PBEsol gives TaNbCN (space group P-6, no. 174) a mean atomic volume of 12 A^3/atom.
PW91 gives Ge<sub>2</sub>Bi<sub>2</sub>Te<sub>5</sub> (space group R3m, no. 160) a calculated energy band gap of 0.2 eV.
r2SCAN predicts that Cd2SeTe (space group R3m) has a bulk modulus B of 45 GPa.
PBEsol predicts that LaFeNi<sub>4</sub> (space group P-6m2, no. 187) (-1.2% (11-20) biaxial strain) has a relative change in the (11-20) interplanar spacing of 1.254 %.
rev-vdW-DF2 predicts that Ba<sub>3</sub>Ti<sub>2</sub>SnO<sub>9</sub> (space group Cmmm, no. 65) (pressurized to 5 GPa) has a calculated minimum vertical band gap of 2.437 eV.
PBEsol gives B2 BeCo a calculated energy band gap of 0.0 eV.
PBE gives K2PtH6 (space group Fm-3m) (remark: doubtful) a direction-averaged hole mass m<sub>h</sub> (harmonic mean) of 2.371 m0.
PBE predicts that tetragonal BaTiO<sub>3</sub> (+1.5% (001) biaxial strain) has a frequency of the lowest Γ-point optical mode (negative values denote imaginary frequencies) of -220.2 cm⁻¹, an orientationally averaged electronic relative permittivity ε<sub>r</sub>,∞ of 6.007, a directionally averaged long-wavelength refractive index of 2.451 and a Δn (n<sub>e</sub> − n<sub>o</sub>) of -0.195. Measurements on unstrained BaTiO3 (P4mm) find an electronic permittivity of 5.8 (from n squared) and a refractive index of 2.4 (average index). Measurements on unstrained BaTiO3 (tetragonal, P4mm) find a size of the birefringence of 0.055 (single crystal, 298 K, negative, n_c - n_a = -0.055).
SevenNet-0 (machine-learned potential) gives Pb<sub>2</sub>HgCl<sub>6</sub> (space group I4/mmm, no. 139) a formation enthalpy of -0.9 eV/atom.
MACE-MPA-0 (machine-learned potential) predicts that VMoN<sub>2</sub> (space group P-3m1, no. 164) has a formation enthalpy of -0.7 eV/atom.
PBE+D3(BJ) predicts that Zn<sub>2</sub>SO<sub>4</sub> (space group P2/c, no. 13) (+1.5% (001) biaxial strain) has a conduction-band effective mass of 0.39 m0.
SevenNet-l3i5 (machine-learned potential) gives Ga<sub>5</sub>AlAs<sub>6</sub> (space group P3m1, no. 156) a formation enthalpy of -0.4 eV/atom.
rVV10 predicts that α-GeS has a crystallographic density D<sub>x</sub> of 3.912 g/cm3, an avg. NN distance r<sub>NN</sub> of 2.486 Å, a lattice parameter a of 10.81 Å, a lattice constant b of 3.724 Å, a c lattice constant of 4.417 Å and a mean distance d<sub>avg</sub> of the 3 nearest atoms from the Ge site of 2.487 Å. Experiment gives it a density of 4.24 g/cm³ (orthorhombic) and a = 10.47, b = 3.641, c = 4.297 Å (diffraction, on the paper's own axes).
EAM (force field) gives TaW (space group Cmmm, no. 65) a mean atomic volume of 17 A^3/atom.
PBEsol gives cubic perovskite PbSnO<sub>3</sub> an arithmetic mean of the Voigt and Reuss shear moduli of 86.34 GPa, an E<sub>Hill</sub> of 220.1 GPa, an elastic stiffness constant C<sub>11</sub> of 293.6 GPa, an elastic stiffness constant C<sub>12</sub> of 97.51 GPa and an elastic stiffness constant C<sub>44</sub> of 79.33 GPa.
PET-OMat-S (machine-learned potential) predicts that BaFe<sub>2</sub>SnO<sub>6</sub> (space group P4/mmm, no. 123) has a frequency of the lowest Γ-point optical mode (negative values denote imaginary frequencies) of -144.9 cm⁻¹.
rev-vdW-DF2 gives GaB<sub>3</sub>As<sub>4</sub> (space group Imm2, no. 44) (pressurized to 3 GPa) a calculated energy band gap of 0.0 eV.
PBE predicts that PbB2GeO6 (space group R-3) (+1.5% biaxial strain in the (0001) plane) has a calculated minimum vertical band gap of 3.711 eV.
PET-OMat-S (machine-learned potential) predicts that Ce<sub>2</sub>RuFeSi<sub>2</sub> (space group P-4m2, no. 115) has an elastic stiffness constant C<sub>44</sub> of 12.71 GPa.
PBE predicts that InGaO3 (space group R3c) (+1.5% biaxial strain in the (11-20) plane) has a relative change in the (11-20) interplanar spacing of -1.167 %.
PET-OMat-S (machine-learned potential) gives In4PAs2Sb (space group Amm2) (remark: without LO-TO splitting) a maximum zone-center phonon frequency (no LO-TO splitting) of 271 cm⁻¹.
PBEsol gives Zr3Si3N8 (space group Pm) a mean atomic volume of 13 A^3/atom.
HSE06@PBE gives Al2PAs (space group R3m) (+1% biaxial strain in the (0001) plane) a calculated minimum vertical band gap of 2.877 eV.
optB88-vdW gives ZrNbCrN3 (space group Imm2) a magnetic moment per atom of 0.4 Bohr magnetons per atom.